| compound | symmetry | method | computed minimum direct band gap [eV] | lab value |
|---|---|---|---|---|
| Ba2YInSe5 | Cmc2_1, No. 36 | HSE06+D3 | 2.06 | band gap 2.31 eV (powder, diffuse reflectance) |